Simulation summary

Calculations on B1 ScP (at 8 GPa) with MACE-MPA-0 (machine-learned potential) yield a mean atomic volume of 17 A^3/atom. In experiments on ScP (Fm-3m) at ambient pressure, the volume is 18.74 Å³/atom (diffraction).
With r2SCAN+rVV10, we obtain for Nowotny–Juza LiCdP a mean atomic volume of 19 A^3/atom.